DFT results

[PBE] tetragonal B2Ir2Zn (space group I4/mmm, tetragonal), -3.6% biaxial strain parallel to (001): average in-plane normal stress (+ tensile, − compressive) = -9.655 GPa
[AM05] In2GaAlSe6 (space group P-6m2): V/N = 24.5 Å^3/atom
[RPBE] hexagonal ordered Na0.5Li0.5S (space group P63/mmc, hexagonal): ΔEf = -0.85 eV atom⁻¹
[GFN1-xTB (tight binding)] orthorhombic B3N4Sb (space group Pmm2, orthorhombic), at p = 1.5 GPa: density of states within about 0.4 eV of the Fermi energy = 0.128 states/eV per atom
[PET-OMat-S (machine-learned potential)] monoclinic As2BaGa2 (space group P21/c, monoclinic), +2.4% biaxial strain parallel to (001): total energy per atom referenced to zero strain = 5.013 meV atom⁻¹, average in-plane normal stress (+ tensile, − compressive) = 1.165 GPa
[PBE+D3(BJ)] CuAu-ordered GaP0.5As0.5: bulk elastic modulus = 76 GPa
[LDA] tetragonal AgAl4CoNi2 (space group P4/mmm, tetragonal): V/N = 12.3 Å^3/atom
[PBEsol] monoclinic ordered Sn0.25Ge0.5Si0.25O2 (space group C2, monoclinic), +3% biaxial strain parallel to (100): unit cell dimension a = 6.952 angstrom, b-axis lattice constant = 7.223 angstrom, unit-cell parameter c = 7.643 angstrom, density ρ = 3.635 g/cc, nearest-neighbor distance averaged over all atoms = 1.720 angstrom, shortest Ge nearest-neighbour distance = 1.745 angstrom
[HSE06] trigonal ordered Ge0.25Si0.75O2 (space group P3, trigonal): calculated band gap = 6.71 eV
[r2SCAN+D3(BJ)] orthorhombic F2HP (space group P212121, orthorhombic), -2.25% biaxial strain parallel to (001): hole effective mass mh* harmonically averaged over directions = 0.999 mₑ, total energy per atom referenced to zero strain = 2.510 meV atom⁻¹, average in-plane normal stress (+ tensile, − compressive) = -0.864 GPa
[PBE+U] BaCo4InO7 (space group Cmc21): magnetic moment per atom = 0.08 μB/atom
[PBEsol] wurtzite ZnS (space group P63mc), -2% uniaxial strain along [11-20]: V/N = 19.1 Å^3/atom [measured: unstrained ZnS (P63mc): volume = 19.81 Å³/atom (diffraction)]
[PBE+U] orthorhombic CuNaNiO2 (space group Pnma, orthorhombic): magnetic moment per atom = 0.40 μB/atom
[LDA] orthorhombic Se5TaV (space group Pmma, orthorhombic): density of states within about 0.4 eV of the Fermi energy = 0.667 states/eV per atom, spin polarization ratio near the Fermi energy = 19.46 %, maximum local spin moment = 0.819 μB
[r²SCAN] orthorhombic Nb2P3Ta (space group Amm2, orthorhombic): calculated band gap = 0.00 eV
[GFN1-xTB (tight binding)] monoclinic C3Ge5 (space group Cm, monoclinic), (001)-plane biaxial strain: +3%, cell clamped out of plane: density of states within about 0.2 eV of the Fermi energy = 0.166 states/eV per atom, total energy per atom referenced to zero strain = 15.56 meV atom⁻¹, average in-plane normal stress (+ tensile, − compressive) = 4.603 GPa